[PBEsol] niobium disulphide (NbS2), nanosheet: average DOS within approximately ±0.2 eV of the Fermi level = 0.607 states/eV per atom, mean 2D Young's modulus = 89.92 N/m
[RPBE] tetragonal RuIrCuPt (P4mm): ΔHf = -0.03 eV per atom
[r2SCAN] Co2TiAl4 (Cm), -2.25% uniaxial strain along [001], other dimensions held: mean nearest-neighbor separation = 2.479 Å, minimum first-shell distance around Co = 2.428 Å, longest Co bond length in the first coordination shell = 3.115 Å
[HSE06] CdCl2-type nickel(II) chloride (R-3m), +2% biaxial strain parallel to (0001): largest local magnetic moment (spin contribution) = 1.644 μ_B [experimental value: unstrained NiCl2 (R-3m): ordered moment = 2.11 μB (for Ni)]
[r2SCAN] trigonal ordered GaTe0.25Se0.25S0.5 (P3m1), +1.5% biaxial strain parallel to (0001): calculated minimum direct energy gap = 0.633 eV
[PBE] monoclinic ordered Sn0.5Ge0.5O2 (C2/m) (remark: doubtful): hole conductivity effective mass (directional harmonic mean) = 2.837 m₀
[PBE] cubic RbKPtI6 (F-43m) (remark: doubtful: the gap is so narrow that the bands may be inverted): conduction-band effective mass = 0.29 m₀
[PBE] monoclinic Nb3Mo5N8 (Cm), uniaxially strained by -0.8% along [100]: longest N bond length in the first coordination shell = 2.224 Å, mean lateral strain ε_lat = 0.199 %